First-principles data

rSCAN predicts that PtBiSe (platinum bismuth selenide) (P2<sub>1</sub>3) has a theoretical band gap of 0.00 eV. In experiments on PtBiSe (pyrite type), the band gap is 0 eV (a metal, no gap).
HSE06@PBE predicts that antifluorite sodium telluride has a theoretical band gap of 2.82 eV.
HSE06@PBE predicts that SiGeO4 (Cmmm) has a theoretical band gap of 5.05 eV.
PBEsol predicts that ordered Sc<sub>0.5</sub>Al<sub>0.5</sub>N (P3m1) (+2.4% biaxial strain parallel to (0001), zero out-of-plane strain) has a theoretical band gap of 2.94 eV.
PBEsol gives molybdenum (Mo) (Im-3m) (uniaxially strained by +3% along [111]) a theoretical band gap of 0.00 eV. In experiments on unstrained Mo (Im-3m), the band gap is 0 eV (a metal, no gap).
HSE06@PBE gives B4 magnesium selenide a theoretical band gap of 3.56 eV. When MgSe (zinc blende, F-43m) is measured, the band gap is 4.05 eV (300 K).
HSE06 gives ordered GaP<sub>0.25</sub>As<sub>0.75</sub> (P-43m) a theoretical band gap of 1.71 eV. Experiment gives GaP0.25As0.75 (alloy, F-43m) a band gap of 1.72 eV (film, photoluminescence).
SCAN predicts that Sb<sub>2</sub>AlNAs<sub>2</sub> (I-4m2) (lattice parameters set to In<sub>2</sub>AlNAs<sub>2</sub> values) has a theoretical band gap of 0.00 eV.
HSE06@PBE gives 2H-aluminum nitride ((0001) biaxial strain, ε = +1%) a theoretical band gap of 5.30 eV. In experiments on unstrained AlN (P63mc), the band gap is 6.1 eV.
TASK predicts that zinc-blende BP (F-43m) (-1.2% uniaxial strain along [111]) has a theoretical band gap of 1.35 eV. As measured, unstrained BP (F-43m) has a band gap of 2.0 eV (298 K).
PBE predicts that cadmium sulphide (CdS) (P6<sub>3</sub>/mmc) has a theoretical band gap of 0.73 eV. As measured, CdS (P63mc) has a band gap of 2.4 eV (bulk).
LDA (VWN) gives hexagonal diamond silicon (P6<sub>3</sub>/mmc) (uniaxially strained by +2.4% along [11-20]) a theoretical band gap of 0.00 eV. When unstrained Si (4-layer polytype, P63/mmc) is measured, the band gap is 1.2 eV (optical transmission).
PBE predicts that AlBP<sub>2</sub> (R3m) (uniaxially strained by -0.8% along [0001]) has a theoretical band gap of 0.52 eV.
AM05 gives La<sub>2</sub>Te<sub>2</sub>S (P-3m1) a theoretical band gap of 1.17 eV.
HSE06@PBE predicts that zinc-blende aluminum phosphide (F-43m) ((110) biaxial strain, ε = +0.8%) has a theoretical band gap of 2.25 eV. When unstrained AlP (cubic, F-43m) is measured, the band gap is 2.4 eV (298 K).
PBEsol gives rock-salt lead selenide a theoretical band gap of 0.17 eV. Experimentally, it has a band gap of 0.27 eV (powder, diffuse reflectance).
PBE gives ordered ZnS<sub>0.5</sub>Te<sub>0.5</sub> (P3m1) ((0001) biaxial strain, ε = +2%) a theoretical band gap of 0.31 eV. Experimentally, unstrained ZnS0.5Te0.5 (alloy) has a band gap of 2.36 eV.
LAK gives NbIr (P4/mmm) a theoretical band gap of 0.00 eV. As measured, NbIr (phase not stated) has a band gap of 0 eV (a metal, no gap).
PBE gives InF3 (R-3c) a theoretical band gap of 4.04 eV. In the lab, it shows a band gap of 8.2 eV.
rSCAN gives wurtzite magnesium oxide (lattice parameters set to ZnO values) a theoretical band gap of 4.34 eV. In the lab, unstrained MgO (rock-salt, Fm-3m) shows a band gap of 8.0 eV (approximate value).
LDA (VWN) gives BeZnS<sub>2</sub> (beryllium zinc sulfide) (P3m1) (uniaxially strained by +2% along [0001]) a theoretical band gap of 2.78 eV.
HSE06@PBE gives aluminium sulfide (Al<sub>2</sub>S<sub>3</sub>) (Cc) (lattice parameters set to Ga<sub>2</sub>S<sub>3</sub> values) a theoretical band gap of 3.93 eV. Experimentally, unstrained Al2S3 (P61) has a band gap of 4.1 eV.
mBJ predicts that TlSe-type thallium indium diselenide has a theoretical band gap of 1.36 eV. Measurements on it find a band gap of 1.22 eV (single crystal, 300 K, indirect).
GW (G0W0@PBE) gives B1 zinc oxide (at 12 gigapascals) a theoretical band gap of 2.56 eV. Experiment gives ZnO (P63mc) at ambient pressure a band gap of 3.37 eV (powder, 10 K, photoluminescence).
GW (G0W0@PBE) gives InBN2 (P-4m2) a theoretical band gap of 1.54 eV.
HSE06@PBE predicts that cubic potassium bismuthide (at 1 gigapascals) has a theoretical band gap of 0.97 eV.
LDA gives ordered Ta<sub>0.5</sub>Nb<sub>0.5</sub>N (P-3m1) a theoretical band gap of 0.00 eV.
GW (G0W0@PBE) predicts that B3 aluminum antimonide (at 2 gigapascals) has a theoretical band gap of 1.66 eV. Experimentally, AlSb (F-43m) at ambient pressure has a band gap of 1.58 eV (indirect).
GW (G0W0@PBE) gives antifluorite sodium selenide a theoretical band gap of 3.69 eV.
GW (G0W0@PBE) predicts that zinc-blende GaP (F-43m) has a theoretical band gap of 2.11 eV. Experimentally, it has a band gap of 2.26 eV (300 K).
optB88-vdW gives boron nitride (BN) (P-6m2) ((0001) biaxial strain, ε = -3%) a theoretical band gap of 4.52 eV. Experimentally, unstrained BN (P-6m2) has an optical gap of 6.04 eV (deep-UV cryogenic micro-photoluminescence of the exciton).
TPSS predicts that rock-salt CaO (Fm-3m) has a theoretical band gap of 3.78 eV. In the lab, it shows a band gap of 7.03 eV.